rev-vdW-DF2 gives NbSn3Se8 (P-6m2, hexagonal) (on the lattice of NbMo3Se8) a density of states N(E) averaged over approximately E_F ± 0.4 eV of 0.674 states/eV per atom.
PET-MAD-S 1.6 (machine-learned potential) gives LiPN2 (I-42d, tetragonal) (-1% biaxial strain in the (001) plane) an average volume per atom of 9 Å^3/atom. Experimentally, unstrained LiPN2 (I-42d) has a volume of 9.31 Å³/atom (diffraction).
r²SCAN predicts that trizinc divanadate (Cmce, orthorhombic) has a distance from O to its farthest first-shell neighbor of 2.193 Å.
GGA-PBE predicts that GeSi5C5Sn (P3m1, trigonal) has a density of states N(E) averaged over approximately E_F ± 0.4 eV of 0.151 states/eV per atom.
GGA-PBE gives ScNbSi2 (Pmc21, orthorhombic) a cell parameter a of 3.730 Å, a length of lattice vector b of 5.183 Å, a unit-cell parameter c of 6.785 Å, a volumetric mass density of 4.912 g/cm³, a ⟨d_NN⟩ of 2.546 Å and a min. Si–1NN distance of 2.427 Å.
MACE-MPA-0 (machine-learned potential) predicts that TiWCo4 (R-3m, rhombohedral) has an average volume per atom of 12 Å^3/atom.
MACE-MPA-0 (machine-learned potential) gives Ta2NbN3 (P-6m2) (+1.6% uniaxial strain along [1-100], other dimensions held) a strain energy of 5.797 meV atom⁻¹ and a σ_uniaxial (tensile > 0) of 10.61 GPa.
PBE+U predicts that KFeGe3O8 (P-1) has a magnetization M of 0.0 Bohr magnetons per atom.
GGA-PBE gives NaMnF4 (P21/c, monoclinic) (+3% biaxial strain in the (001) plane) a magnetization M of 0.7 Bohr magnetons per atom.
GGA-PBE predicts that ZrVN2 (P3m1, trigonal) (on the lattice of NbVN2) has a calculated band gap of 0.0 eV.
GGA-PBE gives HfMo3N4 (P-3m1) (-1.5% biaxial strain in the (0001) plane) an average volume per atom of 10 Å^3/atom.
GGA-PBEsol gives Fe2PtNi5 (Pmmm, orthorhombic) a distance from Fe to its farthest first-shell neighbor of 2.573 Å.
GGA-PBE gives ordered Al0.5In0.5N (P-4m2, tetragonal) (on the lattice of ScInN2) (remark: without LO-TO splitting) a maximum zone-center phonon frequency (no LO-TO splitting) of 493 cm⁻¹.
optB88-vdW predicts that Ba3Ru2O7 (I4/mmm, tetragonal) (on the lattice of Sr3Ru2O7) has a magnetization M of 0.3 Bohr magnetons per atom.
HSE06@PBE predicts that 1T-SnSe2 (P-3m1) (+1.5% shear strain between [1-100] and [11-20]) has a calculated direct band gap of 1.461 eV. As measured, unstrained SnSe2 (CdI2 type (C6), P-3m1) has a smallest direct gap of 1.62 eV (direct transition, optical absorption).
GGA-PBE predicts that SrGa2As2 (P21/c, monoclinic) (-3% biaxial strain in the (001) plane) has an effective mass of electrons of 0.29 m_0.